Calculated properties

DFT (PBE) predicts that SiSeH2 in #123 (remark: without LO-TO splitting) has a highest-frequency Γ mode without LO–TO splitting of 1356 1/cm.

Stillinger-Weber (force field) predicts that CdZn2Te3 in #8 (Cm ordered phase, 44% dissimilar pairs) (remark: without LO-TO splitting) has a highest-frequency Γ mode without LO–TO splitting of 271 1/cm.

MACE-MPA-0 (machine-learned potential) predicts that CdCuO2 in #156 (remark: without LO-TO splitting) has a highest-frequency Γ mode without LO–TO splitting of 465 1/cm.

DFT (PBEsol) predicts that ordered AlP0.25Sb0.75 in #115 (remark: without LO-TO splitting) has a highest-frequency Γ mode without LO–TO splitting of 376 1/cm.

DFT (PBE) gives Mg4HfN4 in #215 (remark: without LO-TO splitting) a highest-frequency Γ mode without LO–TO splitting of 655 1/cm.

DFT-LDA gives ZrSnSe4 in #10 (remark: without LO-TO splitting) a highest-frequency Γ mode without LO–TO splitting of 248 1/cm.

PET-MAD-S 1.6 (machine-learned potential) predicts that TiPtSi in #62 (-3% (001) biaxial strain) (remark: without LO-TO splitting) has a highest-frequency Γ mode without LO–TO splitting of 444 1/cm.

DFT (PBEsol) predicts that a freestanding sheet of CdI2 (remark: without LO-TO splitting) has a highest-frequency Γ mode without LO–TO splitting of 147 1/cm.

GFN1-xTB (tight binding) predicts that epsilon-CoSi (-1% (001) biaxial strain) (remark: without LO-TO splitting) has a highest-frequency Γ mode without LO–TO splitting of 429 1/cm. When unstrained CoSi (P213) is measured, the highest zone-centre phonon is 420 cm⁻¹ (single crystal, infrared reflectivity).

PET-OMAD-S (machine-learned potential) gives TlAsI4 in #65 (remark: without LO-TO splitting) a highest-frequency Γ mode without LO–TO splitting of 171 1/cm.

PET-OMat-S (machine-learned potential) predicts that CoRhAl4 in R-3m (remark: without LO-TO splitting) has a highest-frequency Γ mode without LO–TO splitting of 305 1/cm.

rVV10 predicts that YBr in #164 (with the lattice vectors of YI) (remark: without LO-TO splitting) has a highest-frequency Γ mode without LO–TO splitting of 202 1/cm.